First-principles data

With SevenNet-0 (machine-learned potential), we obtain for KLiNb2Se4 (P-3m1) (+3% uniaxial strain along [11-20]) an average volume per atom of 21.1 Å^3/atom.

With GFN1-xTB (tight binding), we obtain for Mo₃WSe₈ (molybdenum tungsten selenide) (Pmm2, orthorhombic) (ε_biax = -1.5% in the (010) plane) an average volume per atom of 19.2 Å^3/atom.

With PBE, we obtain for Fe₄Co₃Ni intermetallic (P4/mmm, tetragonal) (+1.5% [110] uniaxial strain) an average volume per atom of 11.5 Å^3/atom.

Experimentally, VC (Fm-3m) has a volume of 9.14 Å³/atom (diffraction). Calculations on rock-salt VC (Fm3̄m, cubic) with rSCAN yield an average volume per atom of 8.9 Å^3/atom.

Calculations on Sn₄C₃Ge (P4̄m2, tetragonal) with PET-OMAD-S (machine-learned potential) yield an average volume per atom of 18.6 Å^3/atom.

With PBEsol, we obtain for AuAg₃In intermetallic (R3m, rhombohedral) an average volume per atom of 17.9 Å^3/atom.

Calculations on Pb₂SSe (P4/nmm, tetragonal) with LDA yield an average volume per atom of 26.8 Å^3/atom.

Calculations on AlW₆ intermetallic (Fmmm, orthorhombic) with PBEsol yield an average volume per atom of 15.6 Å^3/atom.

With LDA, we obtain for YZn3PAs2 (P-6m2) (+1.5% biaxial strain in the (11-20) plane) an average volume per atom of 25.0 Å^3/atom.

With PET-OMAD-S (machine-learned potential), we obtain for Ta4GeC3 (P-43m) (+1% uniaxial strain along [001]) an average volume per atom of 15.9 Å^3/atom.

With PET-OMAD-S (machine-learned potential), we obtain for In2AlAs2Sb (Imm2) an average volume per atom of 28.4 Å^3/atom.

With r2SCAN, we obtain for YScIn₂N₄ (yttrium scandium indium nitride) (Pm, monoclinic) (ε_biax = +1.5% in the (001) plane) an average volume per atom of 13.2 Å^3/atom.

Experimentally, NaV2O5 (Pmmn) at ambient pressure has a volume of 12.12 Å³/atom (diffraction). With PBEsol, we obtain for alpha′-NaV₂O₅ (external pressure of 6 GPa) an average volume per atom of 10.4 Å^3/atom.

Calculations on TaWN₂ (tantalum tungsten nitride) (P3m1, trigonal) (ε_biax = +3% in the (0001) plane) with SevenNet-0 (machine-learned potential) yield an average volume per atom of 13.1 Å^3/atom.

With PET-OMAD-S (machine-learned potential), we obtain for KY₃S₃TeSe (P6̄, hexagonal) an average volume per atom of 39.3 Å^3/atom.

Calculations on Hg₄ZnSe₅ (mercury zinc selenide) (R3m, rhombohedral) (+2% [0001] uniaxial strain) with PBE yield an average volume per atom of 29.8 Å^3/atom.

Calculations on Zn₂SeTe (P3m1, trigonal) with PBEsol yield an average volume per atom of 25.2 Å^3/atom.

With PBEsol, we obtain for Cs₂LiBiCl₆ (cesium lithium bismuth chloride) (Fm3̄m, cubic) (external pressure of 4 GPa) an average volume per atom of 25.5 Å^3/atom.

As measured, AgZn (Pm-3m) has a volume of 15.72 Å³/atom (diffraction). Calculations on CsCl-type AgZn with PBE yield an average volume per atom of 16.2 Å^3/atom.

Experimentally, AgTaO3 (R3c) has a volume of 12.10 Å³/atom (diffraction). Calculations on AgTaO₃ (silver tantalum oxide) (R3̄c, rhombohedral) with CHGNet 0.3.0 (machine-learned potential) yield an average volume per atom of 12.5 Å^3/atom.

With PBEsol, we obtain for BaFe₂PSb (I4mm, tetragonal) an average volume per atom of 19.9 Å^3/atom.

Calculations on Ag6InSn (Pmm2) with r²SCAN+D3(BJ)+SOC yield an average volume per atom of 18.7 Å^3/atom.

With PBEsol, we obtain for Hf₃Nb₂WN₆ (hafnium niobium tungsten nitride) (Cmmm, orthorhombic) (external pressure of 20 GPa) an average volume per atom of 10.2 Å^3/atom.

With PET-OMat-S+D3(BJ) (machine-learned potential), we obtain for InGaP₂ (indium gallium phosphide) (P3m1, trigonal) (ε_biax = +3% in the (0001) plane) an average volume per atom of 23.9 Å^3/atom.

With MACE-MPA-0 (machine-learned potential), we obtain for ScV intermetallic (R3̄m, rhombohedral) an average volume per atom of 18.4 Å^3/atom.

With r2SCAN, we obtain for TiMoCu6 (Pmm2) an average volume per atom of 12.6 Å^3/atom.

With r2SCAN, we obtain for PdAuAg6 (P4/mmm) (-3% uniaxial strain along [001]) an average volume per atom of 16.9 Å^3/atom.

As measured, CdAs2O6 (P-31m) has a volume of 10.91 Å³/atom (293 K, diffraction). Calculations on CdAs₂O₆ (P3̄1m, trigonal) with PET-MAD-S 1.6+D3(BJ) (machine-learned potential) yield an average volume per atom of 11.0 Å^3/atom.

With rev-vdW-DF2, we obtain for WMoSe₄ (tungsten molybdenum selenide) (Pm, monoclinic) an average volume per atom of 21.4 Å^3/atom.

With PBEsol, we obtain for KLiMn3Se6 (C2) (at 12 GPa) an average volume per atom of 16.7 Å^3/atom.

With PET-MAD-S 1.6 (machine-learned potential), we obtain for HfNbN₂ (hafnium niobium nitride) (P4/mmm, tetragonal) an average volume per atom of 11.2 Å^3/atom.

With PBEsol, we obtain for ScNbO4 (P21) an average volume per atom of 10.8 Å^3/atom.